Calculated properties

Q: What does HSE06 give for Cs₂AgCrCl₆ (P3̄m1) (uniaxially strained by +2% along [112̄0])?
A: The theoretical band gap Eg is 3.1 eV.

Task: estimate the PBE result for HgZnTe2 (P-4m2) (+3% biaxial strain in the (110) plane) (remark: without LO-TO splitting).
Answer: top zone-centre optical mode 158 cm-1

Task: estimate the PBE result for TiMoN₂ (P3̄m1) (in the unit cell of HfMoN₂) (remark: doubtful).
Answer: average DOS within approximately ±0.2 eV of the Fermi level 0.345 states/eV per atom

Task: estimate the SevenNet-0 (machine-learned potential) result for LiScN₂O₇ (C2).
Answer: volume 10 Å³/atom

Q: What does bond-order (force field) give for wurtzite gallium arsenide (P6₃mc) (uniaxially strained by -0.75% along [0001])?
A: The lowest zone-center optical phonon frequency (negative if imaginary) is 93.53 cm-1.

Q: What does PBE give for hcp Co (P63/mmc)?
A: The average DOS within approximately ±0.2 eV of the Fermi level is 0.897 states/eV per atom, the mean magnitude of the group velocity on the Fermi surface is 3.568 10⁵ m/s, the spin polarization P close to the Fermi level is -65.87 % and the maximum site-projected spin moment is 1.642 μB.
When Co (P63/mmc) is measured, the ordered moment is 1.71 μB (powder, for Co).

Task: estimate the PBEsol result for CaMg₂Sb₂ (P3̄m1).
Answer: lowest zone-center optical phonon frequency (negative if imaginary) 81.79 cm-1

Q: What does PBE+SOC give for molybdenum phosphide (P6̄m2)?
A: The average DOS within approximately ±0.2 eV of the Fermi level is 0.409 states/eV per atom and the mean magnitude of the group velocity on the Fermi surface is 5.931 10⁵ m/s.

Q: What does PBE give for TiO2(B) (C2/m) (at 4 GPa)?
A: The lattice constant a is 12.18 Å, the b-axis length is 3.732 Å, the lattice constant c is 6.574 Å, the crystallographic density Dx is 3.713 g cm⁻³, the mean nearest-neighbour (NN) spacing is 1.852 Å and the minimum first-shell distance around O is 1.766 Å.
Experiment gives TiO2 (C2/m) a = 12.197, b = 3.754, c = 6.535 Å (on the paper's own axes). Experiment gives TiO2 (TiO2(B), monoclinic, C2/m) at ambient pressure a density of 3.73 g/cm³.

Q: What does PBEsol give for iron palladium (P3m1)?
A: The net magnetization is 1.6 μ_B/atom.
Experimentally, FePd (disordered fcc, Fm-3m) has a saturation moment per atom of 1.5 μB (298 K, atomically disordered).

Q: What does revPBE+D3(BJ) give for In2O (Pn-3m)?
A: The average DOS within approximately ±0.2 eV of the Fermi level is 0.525 states/eV per atom.

Task: estimate the rev-vdW-DF2 result for Ge4SSe2Te (Pm) (remark: doubtful).
Answer: electron band mass 0.23 m0

Q: What does PET-OMAD-S (machine-learned potential) give for Hf4VC5 (R-3m)?
A: The Hill-averaged shear modulus GH is 176.6 GPa, the polycrystalline Young's modulus (Hill) is 426.7 GPa, the c11 is 472.8 GPa, the c12 is 124.8 GPa, the c13 is 136.8 GPa and the c33 is 450.0 GPa.

Q: What does PET-OMat-S+D3(BJ) (machine-learned potential) give for Hf3Si3N8 (Imm2)?
A: The Hill-averaged shear modulus GH is 47.79 GPa, the polycrystalline Young's modulus (Hill) is 130.3 GPa, the Poisson's ratio (Voigt–Reuss–Hill average) is 0.364, the longitudinal sound speed in the polycrystalline material is 5.389 km s⁻¹, the speed of sound (shear waves, polycrystal) is 2.493 km s⁻¹ and the θD from elastic constants is 372.7 K.

Task: estimate the PBEsol result for W₃Mo₅N₈ (P3m1).
Answer: E_form -0.6 eV per atom

Q: What does PBEsol give for TaNbC₂ (R3̄m) (remark: without LO-TO splitting)?
A: The top zone-centre optical mode is 672 cm-1.